Task: estimate the optB88-vdW result for Br substituting for Te in ScTeS (Cmcm) (1 in 12) (remark: doubtful: it includes the strain energy of another functional's geometry).
Answer: substitution energy -1.33 eV

Q: What does r²SCAN give for the (101) surface of BeCu2I4 (I-42m) (10.5 Å film)?
A: The electron affinity is 2.33 eV.

Q: What does LDA give for a (100) slab of monoclinic Sc2Cr2CSi2 (C2/m, #12) (12.7 Å thick layer) (remark: doubtful: it includes the strain energy of another functional's geometry)?
A: The surface energy is 3.11 J/m2.

Q: What does r²SCAN+SOC give for the (11-20) surface of HfNbCSn (P63mc) (8.1 Å film)?
A: The density of states within about 0.2 eV of the Fermi level is 0.471 states/eV per atom.

Task: estimate the rev-vdW-DF2 result for a neutral Te-on-Se antisite in ZrTaSeTe3 (P3m1) (24-atom cell).
Answer: density of states within about 0.4 eV of the Fermi level 0.444 states/eV per atom

Q: What does r²SCAN give for triclinic ordered In0.25Ga0.5Al0.25P (P1, #1)?
A: The calculated widest gap near the Fermi level is 1.598 eV and the calculated gap between filled and empty levels is 1.598 eV.

Task: estimate the r²SCAN result for monoclinic calcium lanthanum hafnium oxide CaLa2HfO6 (P21/c, #14).
Answer: electron effective mass 2.13 m_e

Q: What does mBEEF give for neutral Vac_Al (site 5 of 5) in monoclinic Ga3Al5N7As (Cm, #8) (pure-element reservoirs, 32-atom supercell) (remark: doubtful: it includes the strain energy of another functional's geometry)?
A: The formation energy is 7.13 eV.

Q: What does MS1 give for neutral B_i in tetragonal RuIr6Ga intermetallic (P4/mmm, #123) (pure-element reservoirs, 32-atom supercell) (remark: doubtful: it includes the strain energy of another functional's geometry)?
A: The formation energy is 0.43 eV.

Task: estimate the GGA-PBEsol result for In_Sb in monoclinic SbTe5 (P2/m, #10) (1 out of 4).
Answer: density of states within about 0.4 eV of the Fermi level 0.463 states/eV per atom

In experiments on Ba2BiTaO6 (R-3), the band gap is 3.2 eV (film, 40 nm, optical absorption).
Task: estimate the HSE result for Ru_Ta in monoclinic Ba2BiTaO6 (1 out of 4).
Answer: calculated widest gap near the Fermi level 1.742 eV, calculated gap between filled and empty levels 1.742 eV, net spin moment of the cell 3 μB and largest spin moment on one atom 1.904 μB

Q: What does HSEsol give for a two-dimensional (2D) nanosheet of monoclinic RhTeCl (C2/m, #12) (3-layer stack)?
A: The electron effective mass is 0.65 m_e.